Lattice constant a: theory against experiment

Na2H4AlO4Cl (P4/nmm): calculated: DFT (r2SCAN) 7.509 Å; DFT (PBEsol) 7.549 Å | expt.: 7.541 Å (single crystal, single-crystal X-ray diffraction)
Heusler MgPd2Sb: calculated: DFT (r2SCAN) 6.489 Å | expt.: 6.452 Å (full Heusler (MnCu2Al type), 300 K, powder XRD)
PtTe (P63/mmc): calculated: PBE+D3(BJ) 4.207 Å; DFT (PBE) 4.295 Å; DFT (PBEsol) 4.222 Å; DFT (r2SCAN) 4.24 Å | expt.: 4.111 Å (diffraction); 4.138 Å (NiAs type)
BaAgBi (P63/mmc): calculated: DFT (PBEsol) 4.921 Å; DFT (PBE) 5.017 Å; DFT (r2SCAN) 4.983 Å | expt.: 4.953 Å
Sr2NiWO6 (I4/m): calculated: DFT (LDA) 5.456 Å; DFT (PBEsol) 5.517 Å; DFT (r2SCAN) 5.556 Å; PBE+U 5.626 Å | expt.: 5.564 Å (292 K, powder XRD); 5.56 Å (powder, X-ray diffraction)
γ-Sn3N4: calculated: DFT (PBEsol) 9.042 Å; r2SCANh 9.001 Å; vdW-DF2 9.347 Å; PBE0 8.996 Å; DFT (LDA) 8.942 Å; hybrid DFT (HSE06) 8.999 Å; DFT (PBE) 9.139 Å; DFT (r2SCAN) 9.046 Å | expt.: 9.037 Å (γ, spinel)
rock-salt LuBi (Fm-3m): calculated: DFT (PBE) 6.218 Å; DFT (PBEsol) 6.132 Å; DFT (r2SCAN) 6.206 Å | expt.: 6.16 Å; 6.156 Å (NaCl type); 6.14 Å (polycrystal, X-ray diffraction)
rorisite (CaFCl) (P4/nmm): calculated: DFT (r2SCAN) 3.878 Å; hybrid DFT (HSE06) 3.881 Å; DFT (PBE) 3.906 Å; DFT (PBEsol) 3.851 Å | expt.: 3.894 Å; 3.9 Å (PbFCl type); 3.89 Å (X-ray diffraction)
Ba3SrTa2O9 (P-3m1): calculated: DFT (PBEsol) 5.913 Å; DFT (LDA) 5.873 Å; DFT (r2SCAN) 5.962 Å; hybrid DFT (HSE06) 5.943 Å | expt.: 5.95 Å (powder)
Pr2O2S (P-3m1): calculated: DFT (PBEsol) 3.884 Å | expt.: 3.974 Å (hexagonal); 3.968 Å (powder, XRD pattern fitting)
Cu3P (P-3m1): calculated: DFT (PBEsol) 3.991 Å | expt.: 4.092 Å (diffraction)
Mo4GaTe4Se4 (F-43m): calculated: DFT (PBEsol) 10.59 Å | expt.: 10.62 Å (diffraction)